Computed values

Hf₃CN₂ (P6₃22, No. 182) by DFT-LDA => density of states within about 0.4 eV of the Fermi level 0.271 states/eV per atom
PtPdTe₄ (P2₁/c, No. 14), (001) slab, 10.0 Å film by DFT (PBEsol) => mean distance to the nearest neighbour 2.677 Å, distance between the film's outermost nuclei 8.367 Å, shortest distance between two atoms 2.657 Å
Hf2ZrS6 (C2/m) by PBE+D3(BJ) => volume 21.6 Å³/atom
Ba2In2O5 (Ima2), neutral In vacancy (4-fold site), 36-atom cell by HSE06 hybrid DFT => theoretical widest gap near the Fermi level 1.361 eV, theoretical gap between filled and empty levels 0.073 eV, net spin moment of the cell 3 μB, largest spin moment on one atom 0.770 μB; vs experimental value: Ba2In2O5 (Ima2): optical gap 2.94 eV (at an unstated temperature, by diffuse reflectance spectroscopy, on a polycrystal)
BaZn₂P₂ (I4/mmm, No. 139), (100) slab, 5.9 Å film by r2SCAN meta-GGA => ionization energy 3.85 eV; vs experimental value: BaZn2P2 (I4/mmm): ionisation energy 4.9 eV (powder, photoelectron yield spectroscopy)
Ta2Si (I4/mcm), (101) surface, 9.8 Å film by DFT (PBE) => theoretical band gap 0.00 eV; vs experimental value: bulk Ta2Si (I4/mcm): band gap 0 eV (metallic, no gap)
VNi₃Te₈ (C2/m, No. 12), isolated sheet, 1 layer by HSE06 hybrid DFT => theoretical band gap 0.00 eV
La3FeO6 (R3), Bi substituting for La (site 1 of 3), 1 in 12 by DFT (PBEsol) => net spin moment of the cell 20 μB, largest spin moment on one atom 3.963 μB
wurtzite MgTe, (112̄0) slab, 20.5 Å film by HSE06@PBE => ionization energy 6.34 eV
Ti2Ag (I4/mmm), (001) surface, 17.9 Å film by DFT-LDA => work function 4.27 eV
Ag (Fm-3m) by SCC-DFTB (tight binding) (remark: doubtful: the k-mesh, or the interpolation on it, may be too coarse) => density of states within about 0.4 eV of the Fermi level 0.362 states/eV per atom
CrVS₄ (P6̄m2, No. 187), neutral sulfur vacancy defect (next to 3 V), 24-atom cell, from the pure elements by PBE+D3(BJ) => defect formation energy 2.01 eV
Cs₃BrI₂ (P4/mmm, No. 123), (110) slab, 6.3 Å film by DFT (PBEsol) => mean distance to the nearest neighbour 3.693 Å, distance between the film's outermost nuclei 3.231 Å, shortest distance between two atoms 3.549 Å
Be₂Cd₂HgTe₅ (R3m, No. 160), (112̄0) slab, 6.4 Å film by PBE+D3(BJ) => ionization energy 5.16 eV
MgSn₃O₄, isolated sheet by PBE+D3 (remark: doubtful) => ionization energy 5.13 eV
Zr₂Ga (I4/mcm, No. 140) by TPSS => density of states within about 0.4 eV of the Fermi level 1.007 states/eV per atom